Computed values

[vdW-DF-cx] RuPd3SiGe3 (space group Pm, no. 6): formation enthalpy = -0.41 eV atom⁻¹
[DFT-r2SCAN] CdZn3S2Se2 (space group P-4m2, no. 115), neutral point defect Cd_i, pure-element reservoirs, 32-atom supercell: defect formation enthalpy ΔH_f = 3.44 eV
[r2SCAN+D3(BJ)] AlSCl (space group C2/m, no. 12), point defect P_S, 1-in-12 replacement: unit-cell parameter a = 13.64 Å, unit-cell parameter b = 3.670 Å, unit cell dimension c = 6.439 Å, avg. dopant–NN distance (3 neighbors) = 2.331 Å, per-atom volume change ΔV/V_0 = 0.133 %
[DFT-HSE06] Be2CdZn2Se5 (space group R3m), neutral Be interstitial, 40-atom cell, from the pure elements: defect formation enthalpy ΔH_f = 2.46 eV
[DFT-r2SCAN] Ba2AgZn3 (space group Fmmm, no. 69): density of states within about 0.4 eV of the Fermi energy = 0.720 states/eV per atom
[MACE-MPA-0 (machine-learned potential)] W3MoS3Te5 (space group P1, no. 1), neutral point defect V_S (site 3 of 3), pure-element reservoirs, 24-atom supercell (remark: doubtful: it includes the strain energy of another functional's geometry): defect formation enthalpy ΔH_f = 3.37 eV
[DFT-PBEsol] SrCa2N2 (space group P-3m1), (11-20) surface, 5.9 Å film: E_vac − E_VBM = 2.85 eV
[MACE-MPA-0 (machine-learned potential)] ZnCdSn2As4 (space group P1, no. 1): formation enthalpy = -0.16 eV atom⁻¹
[DFT-r2SCAN] ScTiIr, (001) film, about 8 Å thick (on the ordered crystal's own axes), with La for the outermost Sc (remark: doubtful): work function Φ = 2.50 eV
[DFT (LDA)] cubic zinc telluride, point defect Sn_Te, 1-in-16 replacement (remark: doubtful): total magnetic moment per cell = 0.001 μB, largest atomic spin magnetic moment = 0.000 μB
[rVV10] Hg3In2GaTe3I3 (space group P31m, no. 157): bulk modulus = 23 GPa
[rVV10] MgNi2Sb(110) slab (space group Fm-3m, no. 225), thickness t = 10.8 Å: density of states within about 0.2 eV of the Fermi energy = 0.534 states/eV per atom
[DFT-PBEsol] NbVAs2Te2 (space group C2/c, no. 15): formation enthalpy = -0.39 eV atom⁻¹
[DFT-r2SCAN] La2CoAuC (space group P4/mmm, no. 123): density of states within about 0.4 eV of the Fermi energy = 0.570 states/eV per atom, modulus of rigidity (Hill average) = 40.47 GPa, Young's modulus (Voigt–Reuss–Hill average) = 107.0 GPa, second-order elastic constant C11 = 174.0 GPa, second-order elastic constant C12 = 57.76 GPa, second-order elastic constant C13 = 44.38 GPa
[DFT (LDA)] Ca2Cu4GeAs3 (space group P-4m2), neutral As-on-Cu antisite (site 1 of 3), 30-atom cell, from the pure elements (remark: doubtful: it includes the strain energy of another functional's geometry): defect formation enthalpy ΔH_f = 1.63 eV
[vdW-DF] HfZrNb2S8 (space group C2/m), neutral S vacancy (site 4 of 4), 24-atom cell, from the pure elements (remark: doubtful: it includes the strain energy of another functional's geometry): defect formation enthalpy ΔH_f = 3.59 eV
[DFT-PBEsol] TaMnIr2 (space group P4/mmm, no. 123), point defect Nb_Ta, 1-in-8 replacement: substitution energy E_sub = 0.23 eV
[rVV10] Cr2Se2ClI (space group Pmm2), Br substituting for I, 1 in 4: total magnetic moment per cell = 24 μB, largest atomic spin magnetic moment = 2.915 μB
[DFT-r2SCAN] Cs2IrFCl5 (space group I4mm), neutral Cl vacancy (site 2 of 2), 36-atom cell (remark: doubtful: the cells may differ in a second way, such as a distortion that only some of them made, so their differences needn't come from the stated change): density of states within about 0.4 eV of the Fermi energy = 0.343 states/eV per atom, spin polarisation near the Fermi level = -63.08 %
[DFT-HSE06] MgScZr2 (space group Pmm2, no. 25), neutral point defect V_Zr (next to 2 Mg, 4 Sc and 6 Zr), simulation box of 32 atoms: density of states within about 0.4 eV of the Fermi energy = 0.839 states/eV per atom
[LC-ωPBE] LaAuSb (space group P63/mmc), As substituting for Sb, 1 in 12 (remark: doubtful): calculated largest E_g near the Fermi energy = 2.667 eV, calculated electronic gap between occupied and empty levels = 2.667 eV
[DFT-r2SCAN] TlSe-type In0.5Ga0.5Te, point defect Hf_In, 1-in-8 replacement: calculated electronic gap between occupied and empty levels = 0.000 eV
[DFT-r2SCAN] PbHfO3 (space group Ima2), neutral O vacancy (2-fold site), 30-atom cell: average outward displacement of the defect's nearest neighbors = 0.337 Å, greatest distance moved by any host atom = 0.628 Å
[DFT-HSE06] ilmenite-type zinc tin trioxide: calculated VBM–CBM gap = 3.42 eV [lab value: band gap 3.7 eV (powder, optical absorption)]